Computed values

When ordered Zr₀.₂₅Ti₀.₇₅N in R3̄m, rhombohedral is calculated with MACE-MPA-0 (machine-learned potential), the cell volume per atom is 10 Å³ per atom. We ran DFT (PBE) on CsCl-type AgZn (biaxial ε_∥ = -1%, (001) plane) and found that its near-Fermi-level density of states (DOS, window half-width ≈ 0.2 eV) is 0.249 states/eV per atom, its Fermi velocity averaged over the Fermi surface is 14.04 10⁵ m/s, its total energy per atom referenced to zero strain is 1.151 meV per atom and its average in-plane stress (tensile positive) is -1.028 GPa. When Na₃VO₄ (trisodium vanadate) in I4̄2m, tetragonal (biaxial ε_∥ = +2.4%, (001) plane) is calculated with DFT (PBEsol), the computed minimum direct band gap is 3.909 eV. Experimentally, Mg0.5Zn0.5O (alloy) has a band gap of 4.5 eV (film). When ordered Mg₀.₅Zn₀.₅O in P4/mmm, tetragonal (uniaxial [100] strain of -3%) is calculated with HSE06@PBE, the computed E_g is 3.6 eV. When CoNi₄Si₁₀ in C2/m, monoclinic (under uniaxial strain of +3% in the [010] direction, other dimensions fixed) is calculated with DFT (PBE), the mean nearest-neighbour (NN) spacing is 2.344 angstrom, the shortest Si–X distance (X in the first shell) is 2.325 angstrom and the largest Si–ligand distance in the first coordination shell is 2.750 angstrom. When kalsilite KAlSiO₄ in P31c, trigonal is calculated with PBEsol+D3, the computed E_g is 4.6 eV. Measurements on unstrained ZrO2 (P42/nmc) find a volume of 11.13 Å³/atom (diffraction). We ran rigid-ion Morse (force field) on tetragonal zirconium oxide (biaxial ε_∥ = -1%, (001) plane) (remark: doubtful) and found that its cell volume per atom is 11 Å³ per atom. We ran DFT (PBEsol) on Heusler VNi2Sn in Fm-3m and found that its magnetic moment per atom is 0.1 μ_B/atom. We ran DFT (PBE) on Fe6Co in C2/m and found that its magnetic moment per atom is 2.3 μ_B/atom. In the lab, RuS2 (Pa-3) at ambient pressure shows a volume of 14.72 Å³/atom (diffraction). We ran PET-OMAD-S+D3(BJ) (machine-learned potential) on pyrite-type ruthenium disulphide in Pa3̄, cubic (external pressure of 9 GPa) and found that its cell volume per atom is 14 Å³ per atom. When SnSi₅C₆ in P31m, trigonal is calculated with DFT (PBEsol), the lowest zone-center optical phonon frequency (negative if imaginary) is 186.3 1/cm, the average electronic part of the relative permittivity is 7.679, the long-wavelength refractive index n_∞ averaged over polarisation directions is 2.771 and the birefringence Δn (n_e − n_o) is 0.063. When RuNi in R3̄m, rhombohedral is calculated with DFT-LDA, the near-Fermi-level density of states (DOS, window half-width ≈ 0.2 eV) is 1.281 states/eV per atom, the Fermi velocity averaged over the Fermi surface is 3.791 10⁵ m/s and the ΔE (vs. P3m1 phase) is 11.48 meV per atom. When Na₂TaNbO₆ in Fm3̄m, cubic (external pressure of 12 GPa) is calculated with HSEsol, the computed E_g is 3.3 eV. We ran WC on Ti₆IrAg in Pm3̄, cubic and found that its near-Fermi-level density of states (DOS, window half-width ≈ 0.2 eV) is 1.305 states/eV per atom. When nitratine (nitrate of soda) in R3̄c, rhombohedral (external pressure of 2 GPa) is calculated with DFT-LDA (remark: doubtful), the directional harmonic mean hole mass ⟨1/m_h*⟩⁻¹ is 6.223 mₑ. We ran DFT-LDA on ordered Sn₀.₇₅Ge₀.₂₅O in Cm, monoclinic (external pressure of 8 GPa) and found that its cell volume per atom is 14 Å³ per atom. We ran DFT (PBEsol) on Sr₂CaTa₃O₉ in P4/mmm, tetragonal and found that its E_form is -2.9 eV/atom. When ordered TaSi₀.₅Ge₀.₅ in Pmmm, orthorhombic is calculated with DFT (PBE), the near-Fermi-level density of states (DOS, window half-width ≈ 0.2 eV) is 0.444 states/eV per atom, the G_H is 75.36 GPa and the Young's modulus (Voigt–Reuss–Hill average) is 197.1 GPa. When a sheet of W₂Mo₂S₅Se₃ (uniaxially strained in-plane by +3.6%, normal to a shortest lattice vector) is calculated with HSE06@PBE (remark: doubtful), the VBM depth below vacuum is 5.4 eV. We ran DFT (PBE) on ZnGeN₂ (zinc germanium dinitride) in P3m1, trigonal (uniaxial [112̄0] strain of +1.6%) and found that its lowest zone-center optical phonon frequency (negative if imaginary) is 118.3 1/cm. We ran PET-OMAD-S (machine-learned potential) on CsOs₂O₆ in Fd3̄m, cubic (biaxial ε_∥ = +3%, (001) plane) and found that its total energy per atom referenced to zero strain is 19.50 meV per atom and its average in-plane stress (tensile positive) is 6.861 GPa. When Hf2SnGeO8 in Immm (-1.2% uniaxial strain along [100]) is calculated with HSE06@PBE, the computed minimum direct band gap is 3.904 eV. We ran DFT (PBEsol) on MgCd₂O₃ in Cmc2₁, orthorhombic and found that its E_form is -1.6 eV/atom. When MgZnAsF in P3m1, trigonal (external pressure of 6 GPa) is calculated with DFT (PBEsol) (remark: without LO-TO splitting), the highest optical phonon frequency at Γ is 428 1/cm. When YInGaN₃ in Imm2, orthorhombic (constrained to the YInAlN₃ lattice) is calculated with DFT (PBEsol), the mean nearest-neighbour (NN) spacing is 2.187 angstrom and the average distance from the Ga site to its 6 nearest neighbors is 2.209 angstrom. When CuAlNCl in R3m, rhombohedral is calculated with vdW-DF-cx, the near-Fermi-level density of states (DOS, window half-width ≈ 0.2 eV) is 0.468 states/eV per atom. When Li₂TaNbO₆ in R3̄, rhombohedral (under biaxial strain of -4.5% in the (0001) plane, other dimensions fixed) is calculated with HSE06@PBE, the computed minimum direct band gap is 5.201 eV. When ordered Hf₀.₄Ti₀.₆O₂ in R3̄m, rhombohedral (external pressure of 10 GPa) is calculated with SevenNet-l3i5+D3(BJ) (machine-learned potential), the cell volume per atom is 10 Å³ per atom. When Sn₂GeSiO₈ in Cmm2, orthorhombic (uniaxial [001] strain of -3%) is calculated with rigid-ion Morse (force field), the cell volume per atom is 10 Å³ per atom. When NiWO4 (P2/c) is measured, a = 4.6, b = 5.666, c = 4.912 Å (powder X-ray diffraction, on the paper's own axes). We ran PBE+U on NiWO₄ (nickel(II) tungstate) in P2/c, monoclinic and found that its unit-cell edge length a is 4.669 angstrom, its b-axis lattice constant is 5.729 angstrom, its c is 5.032 angstrom and its β (conventional cell) is 90.80 degrees. We ran DFT (PBE) on NaYF₄ (sodium yttrium tetrafluoride) in R3̄m, rhombohedral (uniaxial [0001] strain of +1.5%) (remark: without LO-TO splitting) and found that its highest optical phonon frequency at Γ is 431 1/cm. We ran SevenNet-l3i5 (machine-learned potential) on Ba₃HfSn₂O₉ in P4/mmm, tetragonal and found that its C44 is 89.94 GPa, its polycrystalline Poisson's ratio ν (Hill average) is 0.236, its speed of sound (longitudinal, polycrystalline) is 6.079 km s⁻¹, its S-wave velocity of the polycrystalline material is 3.572 km s⁻¹ and its Θ_D (elastic) is 480.8 K.